DFT (PBEsol) run on bcc Fe [Im-3m] finished: V/N = 10.8 Å^3/atom [experimental value: volume = 11.78 Å³/atom (diffraction)]
PBE+D3(BJ) run on ZrWS2Te2 [Pm], +0.8% uniaxial strain along [010] finished: V/N = 23.5 Å^3/atom